Zn3Cd2Se3Te2 (No. 160), at p = 0.5 GPa | SOGGA | calculated bandgap 0.0 eV
Ga2InSc2N5 (No. 160), at p = 1.5 GPa | GGA-PBEsol | V/N 11 Å^3/atom
Ba3SiI2 (No. 71) | r²SCAN | formation enthalpy -1.4 eV/atom
VMo3O8 (No. 25) | MS1 (remark: doubtful) | density of states within about 0.4 eV of the Fermi energy 0.334 states/eV per atom | spin polarization near the Fermi level -9.13 % | maximum local spin moment 1.545 μ_B
Ag2InAsS4 (I-4) | SevenNet-0+D3(BJ) (machine-learned potential) (remark: without LO-TO splitting) | highest optical phonon frequency at Γ 272 cm^-1
InFe7N2 (No. 225) | PBEsol+SOC | density of states within about 0.2 eV of the Fermi energy 1.274 states/eV per atom | maximum local spin moment 2.960 μ_B | largest single-atom μ_orb (magnitude) 0.097 μ_B
Pb2H3Br (No. 164) | PET-OMat-S (machine-learned potential) | formation enthalpy 0.1 eV/atom
L10 IrV | r²SCAN | length of lattice vector a 2.745 angstrom | c 3.637 angstrom | mass density 14.73 g/cm3 | average nearest-neighbor distance ⟨d_NN⟩ 2.660 angstrom; vs measured: a = 2.748, c = 3.651 Å (diffraction)
Cu2Te (P4/nmm) | rVV10 | V/N 18 Å^3/atom
cadmium hafnate (No. 148), constrained to the CaHfO3 lattice | HSE06 | calculated smallest valence-to-conduction band gap at the same k-point 4.699 eV
Ti3S4Se2 (No. 156) | rev-vdW-DF2 | V/N 20 Å^3/atom
InLiKAs (No. 160) | LDA | hole eff. mass (directional harmonic avg.) 0.442 m₀